{"compound": "Pb2CdZnSe4", "space_group": "Pm", "system": "at 2 GPa", "method": "DSH", "calculated minimum vertical band gap [eV]": 2.569}
{"compound": "gold copper iron oxide AuCuFe2O4", "space_group": "No. 187", "system": "-2.4% equibiaxial strain in (0001)", "method": "PBEsol+DMFT", "long-time d-shell moment in the paramagnet (maximum over sites) [μB]": 4.722, "largest instantaneous d-shell magnetic moment [μB]": 4.748}
{"compound": "Co3NiCu2 intermetallic", "space_group": "No. 38", "method": "LDA", "electronic density of states near the Fermi level (within about 0.2 eV) [states/eV per atom]": 1.284, "DOS spin polarization near E_F [%]": -70.45, "largest on-site spin moment [μB]": 1.553}
{"compound": "manganese nickel arsenide MnNi2As", "space_group": "No. 123", "system": "-2.4% equibiaxial strain in (001)", "method": "vdW-DF", "magnetic moment per atom [Bohr magnetons per atom]": 0.00}
{"compound": "MgLaYO4", "space_group": "Aem2", "method": "r²SCAN", "remark": "doubtful", "m_h* (harmonic average over directions) [m_e]": 1.831}
{"compound": "C20H12N4S4", "space_group": "C2/c", "method": "LDA", "calculated bandgap energy [eV]": 1.21}
{"compound": "cesium strontium bismuth bromide CsSrBiBr6", "space_group": "No. 163", "method": "PBEsol+D3(BJ)", "remark": "doubtful: it includes the strain energy of another functional's geometry", "formation energy from the elements [eV/atom]": -1.84}
{"compound": "Co4Cu3 intermetallic", "space_group": "No. 139", "system": "under uniaxial strain of -3% in the [100] direction, other dimensions fixed", "method": "GGA-PBEsol", "electronic density of states near the Fermi level (within about 0.2 eV) [states/eV per atom]": 0.954, "DOS spin polarization near E_F [%]": -61.77, "largest on-site spin moment [μB]": 1.497, "elastic strain energy [meV atom⁻¹]": 10.80, "stress along the uniaxial loading direction (positive for tension) [GPa]": -10.97}
{"compound": "AgMg5", "space_group": "I4/mcm", "system": "on the lattice of AgCd5", "method": "GGA-PBEsol", "bulk elastic modulus [GPa]": 51}
{"compound": "lead zinc tin telluride Pb2ZnSnTe4", "space_group": "No. 123", "system": "0.5 GPa", "method": "r²SCAN", "relative volume change [%]": -1.163}
{"compound": "Ta2V3N5", "space_group": "P-6m2", "method": "RPA@r²SCAN", "remark": "doubtful: it includes the strain energy of another functional's geometry", "formation energy from the elements [eV/atom]": -1.16}
{"compound": "Ni3Cd4 intermetallic", "space_group": "No. 166", "method": "MACE-MPA-0 (machine-learned potential)", "elastic tensor component C44 [GPa]": 22.28, "Poisson's ratio ν_H in the Hill approximation": 0.387, "longitudinal acoustic velocity (polycrystalline average) [km/s]": 3.414, "transverse acoustic velocity v_T in polycrystalline form [km/s]": 1.465, "Θ_D (elastic) [K]": 185.0}
{"compound": "nickel vanadium oxide NiVO4", "space_group": "No. 12", "system": "uniaxial strain ε = +3% along [010]", "method": "MACE-MPA-0 (machine-learned potential)", "mean atomic volume [Å³/atom]": 11.8}
{"compound": "cadmium mercury zinc sulfide CdHg2Zn2S5", "space_group": "No. 160", "system": "2 GPa", "method": "r²SCAN", "m_h* (harmonic average over directions) [m_e]": 0.318}
{"compound": "ε-InSe", "system": "uniaxial strain ε = +1.2% along [11-20]", "method": "evGW0@r²SCAN", "calculated minimum vertical band gap [eV]": 1.358, "expt.": "unstrained InSe (P-6m2): band gap 1.31 eV (4 K, near-band-edge photoluminescence peak)"}
{"compound": "sodium lithium oxide NaLi3O4", "space_group": "No. 2", "system": "P-1-type order, 56% pairs of dissimilar atoms", "method": "GGA-PBEsol", "remark": "doubtful: the cells may differ in a second way, such as a distortion that only some of them made, so their differences needn't come from the stated change", "energy relative to the Cm ordering [meV atom⁻¹]": -33.96}